Crystal	Symmetry	System	Functional	Remark	Result	measured
ordered W0.75Mo0.25Se2	No. 187	-2% (0001) biaxial strain	MACE-MPA-0+D3(BJ) (machine-learned potential)	-	strain energy E_s 11.69 meV/atom; mean in-plane stress (negative in compression) -4.740 GPa	-
molysite (FeCl3)	No. 148	-	LDA	-	total magnetic moment per atom 0.00 Bohr magnetons per atom	-
ordered Cd0.5Zn0.5S	No. 115	+1% (110) biaxial strain	SevenNet-l3i5 (machine-learned potential)	-	strain energy E_s 0.828 meV/atom; mean in-plane stress (negative in compression) 0.573 GPa	-
VPtTe4	No. 10	uniaxial strain ε = +1.5% along [001]	PBE+D3(BJ)	-	a-axis length 5.619 angstrom; b-axis length 3.807 angstrom; c-axis length 6.951 angstrom; density 8.451 g/cm^3; mean nearest-neighbour (NN) spacing 2.696 angstrom; shortest center-to-vertex distance in the Te coordination polyhedron 2.679 angstrom	-
antifluorite Rb2S	No. 225	-	rSCAN	-	calculated band-gap energy 2.25 eV	-
hexagonal Ni2Si	-	-	PBEsol	-	enthalpy of formation -0.59 eV/atom	Ni2Si (Pnma): formation enthalpy -141 kJ/mol, or -0.486 eV/atom (thermochemical value of Oelsen and Samson-Himmelstjerna)
hexagonal-diamond Ge	P63/mmc	+0.5% uniaxial strain along [11-20]	Tersoff (force field)	-	strain energy E_s 0.253 meV/atom; uniaxial stress (tension positive) 0.717 GPa	-
Ti3SiGe4	No. 215	-	PBE	-	V/N 24.6 Å3/atom	-
ordered Sn0.5Si0.5AlO3	No. 146	-	LDA	doubtful: it includes the strain energy of another functional's geometry	enthalpy of formation -2.68 eV/atom	-
HfNiSi	F-43m	-	optB86b-vdW	-	calculated band-gap energy 0.69 eV	-
C40 NbSi2	-	-	PBEsol	-	DOS near E_F (about ±0.2 eV) 0.390 states/eV per atom	-
ordered Ge0.5Si0.5C	No. 186	-	PET-OMat-S+D3(BJ) (machine-learned potential)	-	V/N 11.1 Å3/atom	-
Ti2SnO6	C2	+1% biaxial strain in the (001) plane	PBEsol	doubtful	m_e* 2.28 m0	-
CoNi3	No. 123	-	EAM (force field)	without LO-TO splitting	top zone-centre optical mode 287 cm^-1	-
Ni3Cu	Cmmm	-	WC	-	DOS near E_F (about ±0.2 eV) 1.318 states/eV per atom; Fermi velocity averaged over the Fermi surface 2.321 10⁵ m/s; spin polarisation of the electronic states near the Fermi level -66.56 %; largest local magnetic moment (spin contribution) 0.502 Bohr magnetons	-
Bi-I	-	[0001], [11-20] shear strain component = +4.5%	PBE	doubtful: the average over energy may be far from the value at the Fermi level itself, and can even change the other way	DOS near E_F (about ±0.2 eV) 0.091 states/eV per atom	-
SrPbTi2O6	No. 123	+1.5% (001) biaxial strain	PBE	-	strain energy E_s 5.080 meV/atom; mean in-plane stress (negative in compression) 4.529 GPa	-
PbTiO3	No. 140	-	LDA	-	highest Gamma-point phonon wavenumber of the calculated cell 810.4 cm^-1	-
Sc2InN3	No. 71	-	LDA	doubtful	hole effective mass m_h* harmonically averaged over directions 0.574 m0	-
MoSnS2Se2	No. 156	-	rev-vdW-DF2	-	density 5.575 g/cm^3; mean nearest-neighbour (NN) spacing 2.560 angstrom; a-axis length 3.553 angstrom; c-axis length 23.80 angstrom; mean Mo-site bond distance (CN = 6) 2.533 angstrom	-
ordered NiGe0.5Si0.5	No. 26	-	PBE	-	a-axis length 3.450 angstrom; b-axis length 5.733 angstrom; c-axis length 5.252 angstrom; density 6.974 g/cm^3; mean nearest-neighbour (NN) spacing 2.318 angstrom; shortest center-to-vertex distance in the Si coordination polyhedron 2.290 angstrom	-
B11 ZrAg	No. 129	-1% (100) biaxial strain	LDA	-	DOS near E_F (about ±0.2 eV) 0.557 states/eV per atom; Fermi velocity averaged over the Fermi surface 4.987 10⁵ m/s; strain energy E_s 1.752 meV/atom; mean in-plane stress (negative in compression) -1.488 GPa	-
AsSb3SeTe5	No. 8	-	rVV10	doubtful: the gap is so narrow that the bands may be crossed or inverted	calculated band-gap energy 0.07 eV	-
Li5Ag3CrO6	No. 185	-	PBE+U	-	enthalpy of formation -1.57 eV/atom	-
ZrSi7C8	No. 156	-	PBEsol	-	hole effective mass m_h* harmonically averaged over directions 0.996 m0	-
willemite-II Si3N4	-	uniaxial strain ε = +1.5% along [001]	GFN1-xTB (tight binding)	-	m_e* 0.76 m0	Si3N4 (amorphous): electron mass 0.5 m_e (film, approximate value)
InAlP2	P-4m2	+1% biaxial strain in the (001) plane, other dimensions held	PBE	-	strain energy E_s 2.263 meV/atom; mean in-plane stress (negative in compression) 1.537 GPa	-
MoCrO6	No. 38	-	PBEsol	-	m_e* 0.87 m0	-
BaZrGa6	P4/mmm	-	PET-OMat-S (machine-learned potential)	-	B_0 55 GPa	-
Bi2RuFeO6	No. 146	-1% (0001) biaxial strain	PBEsol	-	largest local magnetic moment (spin contribution) 3.595 Bohr magnetons; strain energy E_s 1.752 meV/atom; mean in-plane stress (negative in compression) -2.202 GPa	-
ordered Ga0.875Al0.125P0.25As0.75	No. 146	-1.2% (0001) biaxial strain	PBEsol	-	calculated band-gap energy 0.00 eV	-
LaTaO4	No. 13	uniaxial strain ε = -0.5% along [001]	r2SCAN	-	V/N 13.8 Å3/atom	unstrained LaTaO4 (Cmc21): volume 13.61 Å³/atom (diffraction)